Calculated properties

Compound; Symmetry; Theory; Incompressibility [GPa]; experiment
hexagonal Cu3Ca2Si; P63/mmc, #194; DFT-r2SCAN; 77; -
orthorhombic SnBa3O; Imma, #74; r²SCAN+rVV10; 42; -
C20H14CdN16S2; P-1; r²SCAN+rVV10; 19; -
monoclinic FeBa2As2O6; C2/m, #12; r²SCAN+U; 40; -
triclinic Cs2In2Te6O16; P-1, #2; DFT-r2SCAN; 33; -
orthorhombic MnV2Si6; C222, #21; DFT-r2SCAN; 182; -
tetragonal Cu2PtFe; I-4m2, #119; DFT-r2SCAN; 189; -
orthorhombic SnRu2P; Pmmn, #59; DFT-r2SCAN; 181; -
tetragonal Cu2LiP2; I4/mmm, #139; DFT-r2SCAN; 100; -
rhombohedral Ni9MnVNb; R3m, #160; DFT-r2SCAN; 218; -
cotunnite-type BaBrCl; -; r²SCAN+rVV10; 22; -
orthorhombic Al3AuSr2; Fmmm, #69; DFT-r2SCAN; 44; -
A-type Tb2O3; -; DFT-r2SCAN; 155; Tb2O3 (C-type cubic bixbyite, Ia-3): bulk modulus = 148 GPa (powder, 300 K, high-pressure XRD)
tetragonal Mn2K2RbF7; I4/mmm, #139; r²SCAN+U; 55; -
monoclinic Ga2NiS4; C2, #5; DFT-r2SCAN; 52; -
orthorhombic Ti2Gd2O7; Cmc21, #36; DFT-r2SCAN; 152; Ti2Gd2O7 (Fd-3m): bulk modulus = 176 GPa (high-pressure X-ray diffraction)